{"compound": "rock-salt titanium mononitride", "space_group": "Fm-3m, no. 225", "system": "+0.5% strain applied along the [110] axis", "method": "PBEsol", "calculated Eg [eV]": 0.00, "lab value": "unstrained TiN (rock-salt (B1), Fm-3m): band gap = 0 eV (a metal, no gap)"}
{"compound": "B2 CoAl", "space_group": "Pm-3m", "system": "+1% biaxial strain in the (001) plane, other dimensions held", "method": "PBE", "mean nearest-neighbor separation [Å]": 2.486, "distance from cobalt to the closest atom in its first coordination shell [Å]": 2.486, "longest Co–X distance (X = first-shell neighbor) [Å]": 2.486}
{"compound": "Li₂TaNbO₆", "space_group": "R3, no. 146", "system": "+2.25% (11-20) biaxial strain, out-of-plane dimension fixed", "method": "HSE06@PBE", "calculated Eg [eV]": 5.31}
{"compound": "W₂S₃Se", "system": "2D form, uniaxial ε = +3% along the shortest lattice translation", "method": "HSE06@PBE", "calculated minimum vertical band gap [eV]": 2.337}
{"compound": "SnZnTe₂", "space_group": "P-6m2, no. 187", "method": "PBE+D3(BJ)", "density of states N(E) averaged over approximately EF ± 0.2 eV [states/eV per atom]": 0.219}
{"compound": "In₃GaN₄", "space_group": "P3m1, no. 156", "method": "HSE06", "calculated Eg [eV]": 0.84}
{"compound": "SrAg₂", "space_group": "Imma, no. 74", "system": "+3% (001) biaxial strain, out-of-plane dimension fixed", "method": "r2SCAN", "calculated Eg [eV]": 0.00}
{"compound": "W2MoSi6", "space_group": "C222", "system": "-1.2% biaxial strain in the (100) plane", "method": "PBE", "calculated Eg [eV]": 0.00}
{"compound": "NaLaZr₂O₆", "space_group": "Pmma, no. 51", "system": "ordered, space group Pmma, 67% unlike pairs", "method": "r2SCAN", "ρ [g cm⁻³]": 5.392, "mean nearest-neighbor separation [Å]": 2.158, "lattice parameter a [Å]": 8.088, "unit cell dimension b [Å]": 5.807, "c-axis length [Å]": 5.775}
{"compound": "MgAg6Cl8", "space_group": "Fm-3m", "system": "-0.8% biaxial strain in the (110) plane", "method": "GFN1-xTB (tight binding)", "energy relative to the unstrained structure [meV/atom]": 0.506, "⟨σ∥⟩ (tension positive) [GPa]": -0.447}
{"compound": "CoTiNiAl", "space_group": "Pmmm, no. 47", "method": "PBEsol", "ρ [g cm⁻³]": 6.576, "mean nearest-neighbor separation [Å]": 2.481, "lattice parameter a [Å]": 2.830, "unit cell dimension b [Å]": 4.076, "c-axis length [Å]": 4.214, "mean Ti-site bond distance (CN = 12) [Å]": 2.633}
{"compound": "In2BSb3", "space_group": "P-3m1", "method": "MACE-MPA-0 (machine-learned potential)", "bulk modulus B0 [GPa]": 25}
{"compound": "AsSbSeTe₂", "system": "2D form, biaxial in-plane strain ε = +3%", "method": "PBEsol", "CBM depth below vacuum [eV]": 4.73}
{"compound": "Hf₂ZrTiO₈", "space_group": "I-4, no. 82", "method": "HSE06", "calculated Eg [eV]": 5.17}
{"compound": "SnSi3", "space_group": "R3m", "method": "r2SCAN", "calculated Eg [eV]": 0.35}
{"compound": "HfZrN", "space_group": "Cmmm, no. 65", "system": "biaxially strained by -0.8% in the (100) plane", "method": "MACE-MPA-0 (machine-learned potential)", "atomic volume [Å³ per atom]": 15.7}
{"compound": "Ba6ZrSnO2", "space_group": "P4/mmm", "method": "r2SCAN", "calculated Eg [eV]": 0.00}
{"compound": "GeBiSbTe₄", "system": "2D form, biaxial in-plane strain ε = +1.2%", "method": "RPBE", "remark": "doubtful", "IP [eV]": 5.31}
{"compound": "As2Sb2SeS3Te2", "system": "sheet", "method": "PBEsol", "remark": "without LO-TO splitting", "highest optical phonon frequency at Γ [cm^-1]": 305}
{"compound": "Rb₂MnTe₂", "space_group": "Ibam, no. 72", "system": "biaxially strained by -0.75% in the (001) plane", "method": "PBEsol", "net magnetization [μ_B/atom]": 1.00}
{"compound": "A15 Mo3Ga", "space_group": "Pm-3n", "system": "+2% biaxial strain in the (001) plane, other dimensions held", "method": "PBE", "density of states N(E) averaged over approximately EF ± 0.2 eV [states/eV per atom]": 0.503, "energy relative to the unstrained structure [meV/atom]": 19.06, "⟨σ∥⟩ (tension positive) [GPa]": 9.934}
{"compound": "ScAs", "space_group": "P63/mmc", "system": "started as wurtzite", "method": "PBEsol", "density of states N(E) averaged over approximately EF ± 0.2 eV [states/eV per atom]": 0.073, "total energy with respect to the NaCl-type structure [meV/atom]": 265.2}
{"compound": "NaYO₂ (sodium yttrium oxide)", "space_group": "I4₁/amd, no. 141", "method": "RPBE", "lowest q = 0 optical phonon frequency ν_opt (minus sign if imaginary) [cm^-1]": -80.03}
{"compound": "Pb₄SSeTe₂", "space_group": "Pmm2, no. 25", "method": "PBE", "lattice parameter a [Å]": 4.461, "unit cell dimension b [Å]": 6.397, "c-axis length [Å]": 8.983, "ρ [g cm⁻³]": 7.740, "mean nearest-neighbor separation [Å]": 3.085, "distance from sulfur to the closest atom in its first coordination shell [Å]": 2.961}
{"compound": "NbMoRuCo", "space_group": "Pmmm, no. 47", "system": "biaxially strained by -2.4% in the (001) plane", "method": "PBE", "atomic volume [Å³ per atom]": 14.2}
{"compound": "CrSe", "space_group": "F-43m", "method": "r2SCAN", "remark": "doubtful: it includes the strain energy of another functional's geometry", "formation energy from the elements [eV atom⁻¹]": -0.54}
{"compound": "AlIn5N6", "space_group": "P-6m2", "method": "PBE+D3(BJ)", "ρ [g cm⁻³]": 6.155, "mean nearest-neighbor separation [Å]": 2.054, "lattice parameter a [Å]": 3.557, "c-axis length [Å]": 16.87, "mean In-site bond distance (CN = 3) [Å]": 2.054}
{"compound": "Hf2SC MAX phase", "space_group": "P63/mmc", "method": "MACE-MPA-0 (machine-learned potential)", "atomic volume [Å³ per atom]": 14.9}
{"compound": "NaTlF₄", "space_group": "R-3m, no. 166", "method": "PET-MAD-S 1.6 (machine-learned potential)", "formation energy from the elements [eV atom⁻¹]": -2.40}
{"compound": "ZrTi₂S₆", "space_group": "P-3m1, no. 164", "method": "rev-vdW-DF2", "ρ [g cm⁻³]": 3.487, "mean nearest-neighbor separation [Å]": 2.475, "lattice parameter a [Å]": 3.491, "c-axis length [Å]": 17.12, "mean Ti-site bond distance (CN = 6) [Å]": 2.444}
{"compound": "double perovskite Ba₂CoWO₆", "system": "biaxially strained by +0.75% in the (001) plane", "method": "r2SCAN+rVV10", "spin polarization near the Fermi level [%]": -100, "maximum local spin moment [Bohr magnetons]": 2.706, "lab value": "unstrained Ba2CoWO6 (cubic double perovskite, rock-salt ordered, Fm-3m): ordered moment = 2 μB (powder, for Co, 2 K, neutron diffraction)"}
{"compound": "β-trilithium phosphate", "space_group": "Pmn2₁, no. 31", "system": "+2.4% strain applied along the [001] axis", "method": "PBEsol", "mh* (harmonic average over directions) [m₀]": 3.398}